Calculated properties

Compound; Symmetry; Theory; Theoretical band gap [eV]; experiment
O4 Sn2 Ti1; No. 14; HSE06 hybrid DFT; 2.32; O4 Sn2 Ti1 (P42/mbc): optical gap 1.5 eV (roughly, the onset of the photovoltage, at an unstated temperature, by surface photovoltage spectroscopy, on a powder)
caesium auride (CsAu); No. 194; DFT (PBE); 2.18; CsAu (Pm-3m): band gap 2.5 eV
Cl1 I3 Th1; No. 76; HSE06 hybrid DFT; 2.87; -
zinc-blende lithium bromide; -; r2SCANh; 6.28; LiBr (NaCl structure, Fm-3m): band gap 7.95 eV
Cs2CuF6; Fm-3m; DFT (PBE); 0.00; -
thallium tetrathiophosphate (Tl₃PS₄); No. 160; r2SCAN meta-GGA; 1.57; Tl3PS4 (Pnma): band gap 2.2 eV (from P K emission and absorption edges, error 0.3 eV, X-ray emission and absorption)
Ge1 Hf1 Te4; No. 36; r2SCAN+D4; 0.55; optical gap 0.6 eV (assuming an indirect gap, at room temperature, from a Tauc plot of absorption)
Au3 Hf6 Rh4 Sn7; No. 146; r2SCAN meta-GGA; 0.00; -